| Compound | Symmetry | System | Method | Remark | Cell volume per atom [Å3/atom] | measured |
|---|---|---|---|---|---|---|
| Al2NP | R3m | biaxial ε_∥ = +2.4%, (0001) plane | GGA-PBEsol | - | 15.5 | - |
| cesium selenide | Pnma | initial structure: P21/c | SevenNet-0 (machine-learned potential) | - | 46.6 | - |
| ScInN2 | P4/mmm | - | GGA-PBEsol | - | 11.9 | - |
| Ag2NiSn | F-43m | uniaxial strain ∥ [001]: -1% | GGA-PBEsol | - | 16.0 | - |
| Sr2ZnWO6 | Fm-3m | - | PET-OMat-S (machine-learned potential) | - | 13.1 | volume 12.59 Å³/atom (diffraction) |
| Sn2GeSi3N8 | Pm | - | GGA-PBE | - | 12.9 | - |
| ordered Cd0.5Hg0.5S | P3m1 | - | MACE-MPA-0 (machine-learned potential) | - | 26.7 | - |
| W2Ti2C3Si | P-3m1 | - | r²SCAN | - | 11.5 | - |
| K2TaNbO6 | P4/mmm | - | GGA-PBE | - | 13.1 | - |
| ZrCl4 | P2/c | -0.75% biaxial strain in the (010) plane | PET-OMat-S+D3(BJ) (machine-learned potential) | - | 27.4 | unstrained ZrCl4 (P2/c): volume 27.82 Å³/atom (diffraction) |
| ordered Zr0.75Hf0.25 | Pm-3m | - | PET-OMat-S (machine-learned potential) | - | 23.0 | - |
| AgZnH2 | P4/mmm | - | SCAN | - | 11.3 | - |
| monoclinic HfO2 | P21/c | +1% biaxial strain in the (010) plane | PET-OMAD-S (machine-learned potential) | - | 11.5 | unstrained HfO2 (P21/c): volume 11.53 Å³/atom (diffraction) |
| ordered Mg0.5Zn0.5Te | P3m1 | - | PET-OMat-S+D3(BJ) (machine-learned potential) | - | 30.5 | - |
| beta-quartz silica | - | - | non-SCC DFTB (tight binding) | - | 13.0 | volume 13.23 Å³/atom (diffraction) |
| Ag3In4 | I4/mmm | -0.75% uniaxial strain along [001] | r²SCAN | - | 21.9 | - |
| VTaGe2Si2 | C2 | - | GGA-PBE | - | 14.9 | - |
| Sc5C3N | P6_3mc | 3 GPa | GGA-PBEsol | - | 14.8 | - |
| ordered Ge0.5Si0.5O2 | P2_1 | uniaxial strain ∥ [100]: -3% | rigid-ion Morse (force field) | - | 16.9 | - |
| Li16Nb2N8O | R-3 | biaxial ε_∥ = -0.75%, (11-20) plane | GGA-PBE | - | 9.6 | - |
| ordered Hf0.5Ti0.5S2 | P-3m1 | biaxial ε_∥ = -1%, (0001) plane | optB88-vdW | - | 20.6 | - |
| Ti4Ni7Ge6 | Im-3m | - | GGA-PBEsol | - | 13.0 | - |
| Ca3PbF8 | Cmmm | biaxial ε_∥ = -1.5%, (001) plane | PET-MAD-S 1.6 (machine-learned potential) | - | 14.2 | - |
| NaLaZr2O6 | Cm | - | SevenNet-0 (machine-learned potential) | - | 14.6 | - |
| WMo3 | Immm | - | SevenNet-l3i5 (machine-learned potential) | - | 16.0 | - |
| Co2NBr | P3m1 | - | GGA-PBEsol | doubtful | 13.5 | - |
| zb-chromium antimonide | - | - | PET-OMat-S (machine-learned potential) | - | 28.8 | CrSb (P63/mmc): volume 19.88 Å³/atom (diffraction) |
| In2Ga6Se5S3 | P3m1 | biaxial ε_∥ = -2.25%, (0001) plane | r2SCAN+D3(BJ) | - | 23.7 | - |
| V6OsGe | Pm-3 | - | MACE-MPA-0 (machine-learned potential) | - | 13.4 | - |
| cubic barium titanate | Pm-3m | - | GGA-PBEsol | - | 12.5 | volume 12.87 Å³/atom (diffraction) |
| Ge7C | P-43m | - | SevenNet-l3i5 (machine-learned potential) | - | 21.0 | - |
| TiTaNbCo9 | P4mm | - | GGA-PBE | - | 11.8 | - |